First-principles data

| formula | symmetry | system | theory | remark | result | experimental value |
|---|---|---|---|---|---|---|
| FeMnNiPt | Imm2, no. 44 | - | r²SCAN | doubtful: it relaxed to a cell whose proportions differ from the given one's by over 8% | bulk elastic modulus 172 GPa | - |
| Ca3HfO8Sr3 | C2/m, no. 12 | under uniaxial strain of +1% in the [001] direction | HSE | - | longest Hf–X distance (X = first-shell neighbor) 2.125 Å; average strain perpendicular to the loading direction -0.224 % | - |
| ordered In0.75Ga0.25Se | P3m1, no. 156 | under uniaxial strain of -1.6% in the [11-20] direction | r2SCAN+D3(BJ) | - | directionally averaged hole effective mass (harmonic mean) 0.253 m0; total energy per atom referenced to zero strain 1.552 meV atom⁻¹; uniaxial stress (tension positive) -1.103 GPa | - |
| La4Au3Cu | Pmm2 | - | optB88-vdW | - | density of states N(E) averaged over approximately EF ± 0.2 eV 0.812 states/eV per atom | - |
| C4H10Cl2N10Zn | C2/c, no. 15 | +3.6% equibiaxial strain in (001), other strain components zero | HSE06+D3 | - | computed direct band gap 5.738 eV; total energy per atom referenced to zero strain 1.645 meV atom⁻¹; average in-plane stress (σxx + σyy)/2 (tensile > 0) 0.795 GPa | - |
| Al6As6GaN | Cm, no. 8 | - | MACE-MPA-0 (machine-learned potential) | - | θD from elastic constants 341.9 K | - |
| ordered Sn0.25Ge0.5Si0.25O2 | Cmmm, no. 65 | under uniaxial strain of -0.8% in the [010] direction | r²SCAN | - | cell volume per atom 9.5 Å³/atom | - |
| CO2 | P42/mnm, no. 136 | - | rVV10 | doubtful: two programs disagree under rVV10 | cell volume per atom 14.0 Å³/atom | CO2 (Pa-3): volume 14.82 Å³/atom (150 K, diffraction) |
| theta-Al2O3 | - | - | GGA-PBEsol | - | directionally averaged hole effective mass (harmonic mean) 4.157 m0 | - |
| Fe4NiPt | Cmmm, no. 65 | +1.6% equibiaxial strain in (001), other strain components zero | GGA-PBEsol | - | density of states N(E) averaged over approximately EF ± 0.2 eV 0.893 states/eV per atom; spin polarization P close to the Fermi level -38.14 %; largest single-site spin moment (m_max) 2.645 μB; average in-plane stress (σxx + σyy)/2 (tensile > 0) 6.339 GPa | - |
| ordered Mg0.2Zn0.8Se0.4Te0.6 | R3m, no. 160 | under uniaxial strain of -1% in the [11-20] direction | r²SCAN | - | unit-cell parameter a 4.237 Å; length of lattice vector c 52.39 Å; density 5.091 g/cm3; mean NN distance 2.554 Å; shortest Se–neighbor distance in the first coordination shell 2.452 Å; longest Se–X distance (X = first-shell neighbor) 2.552 Å | - |
| ordered Y2Hf1.5Zr1.5O9 | Cm, no. 8 | P = 2.5 GPa | r²SCAN | - | cell volume per atom 13.9 Å³/atom | - |